PBEsol run on RhCoNi2Ag2 (Cm) finished: lattice constant a = 9.871 Å, lattice constant b = 2.668 Å, lattice constant c = 6.206 Å, density = 10.43 g/cm³, mean distance to the nearest neighbour = 2.495 Å, β of the conventional cell = 105.4 °
r²SCAN run on Pd4Cu3Sn2 (C2/m), -1% biaxial strain in the (100) plane finished: lattice constant a = 8.366 Å, lattice constant b = 4.036 Å, lattice constant c = 8.117 Å, density = 10.62 g/cm³, mean distance to the nearest neighbour = 2.638 Å, shortest distance from Sn to its first shell of neighbours = 2.640 Å
r²SCAN run on La2Au3Al4Ge (P-4m2) finished: lattice constant a = 4.461 Å, lattice constant c = 10.39 Å, density = 8.424 g/cm³, mean distance to the nearest neighbour = 2.719 Å
PBEsol run on AgAlGeS4 (I-4), -1% uniaxial strain along [001] finished: lattice constant a = 5.621 Å, lattice constant c = 9.713 Å, density = 3.633 g/cm³, mean distance to the nearest neighbour = 2.280 Å, shortest distance from S to its first shell of neighbours = 2.239 Å, longest distance from S to its first shell of neighbours = 2.495 Å
PBEsol run on Np2Rh2Sn (P4/mbm), +1% uniaxial strain along [001] finished: lattice constant a = 7.413 Å, lattice constant c = 3.604 Å, density = 13.39 g/cm³, mean distance to the nearest neighbour = 2.765 Å, shortest distance from Rh to its first shell of neighbours = 2.739 Å, longest distance from Rh to its first shell of neighbours = 2.904 Å
PBEsol run on FeCoGa (P63/mmc) finished: lattice constant a = 4.054 Å, lattice constant c = 4.880 Å, density = 8.822 g/cm³, mean distance to the nearest neighbour = 2.374 Å
r²SCAN run on Co7Al (Fm-3m) finished: lattice constant a = 7.083 Å, density = 8.214 g/cm³, mean distance to the nearest neighbour = 2.504 Å, shortest distance from Co to its first shell of neighbours = 2.504 Å, longest distance from Co to its first shell of neighbours = 2.504 Å
r²SCAN run on Mn2Pt10AsP (I4/mmm), spins ferromagnetic finished: lattice constant a = 5.566 Å, lattice constant c = 13.99 Å, density = 16.61 g/cm³, mean distance to the nearest neighbour = 2.553 Å
r²SCAN run on CrMoPt6 (P-6m2) finished: lattice constant a = 5.516 Å, lattice constant c = 4.580 Å, density = 18.14 g/cm³
r²SCAN run on W6Ni7 (R-3m), +1% biaxial strain in the (0001) plane finished: lattice constant a = 4.771 Å, lattice constant c = 25.50 Å, density = 15.00 g/cm³, mean distance to the nearest neighbour = 2.475 Å, shortest distance from Ni to its first shell of neighbours = 2.369 Å, longest distance from Ni to its first shell of neighbours = 2.879 Å
r²SCAN run on SrAg2AuGa4 (I4/mmm) finished: lattice constant a = 6.239 Å, lattice constant c = 17.14 Å, density = 7.757 g/cm³, mean distance to the nearest neighbour = 2.729 Å, shortest distance from Sr to its first shell of neighbours = 3.407 Å, longest distance from Sr to its first shell of neighbours = 3.585 Å
r²SCAN run on Nb3Mo13 (Amm2), -1.6% biaxial strain in the (001) plane finished: lattice constant a = 8.820 Å, lattice constant b = 6.256 Å, lattice constant c = 9.144 Å, density = 10.04 g/cm³, mean distance to the nearest neighbour = 2.694 Å, shortest distance from Nb to its first shell of neighbours = 2.706 Å
PBEsol run on Ni2Au2In3Sn (Pmm2) finished: lattice constant a = 3.405 Å, lattice constant b = 4.091 Å, lattice constant c = 10.43 Å, density = 11.14 g/cm³, mean distance to the nearest neighbour = 2.654 Å
r2SCAN+rVV10 run on Si7C5Ge2 (R3m), at 4 GPa finished: lattice constant a = 3.001 Å, lattice constant c = 68.25 Å, density = 3.761 g/cm³, mean distance to the nearest neighbour = 1.942 Å, shortest distance from C to its first shell of neighbours = 1.841 Å, longest distance from C to its first shell of neighbours = 1.901 Å
r²SCAN run on MoPt (Pmma), -1.5% biaxial strain in the (001) plane finished: lattice constant a = 4.409 Å, lattice constant b = 2.688 Å, lattice constant c = 5.008 Å, density = 16.29 g/cm³, mean distance to the nearest neighbour = 2.688 Å, shortest distance from Pt to its first shell of neighbours = 2.688 Å [experimental value: MoPt (Pmma): a = 4.475, b = 2.729, c = 4.914 Å (on the paper's own axes); unstrained MoPt (phase not stated): density 15.7 g/cm³ (approximate)]
r²SCAN run on Zr6Co4AgAu (I4/mmm) finished: lattice constant a = 4.466 Å, lattice constant c = 20.66 Å, density = 8.770 g/cm³, mean distance to the nearest neighbour = 2.753 Å, shortest distance from Zr to its first shell of neighbours = 2.689 Å, longest distance from Zr to its first shell of neighbours = 3.158 Å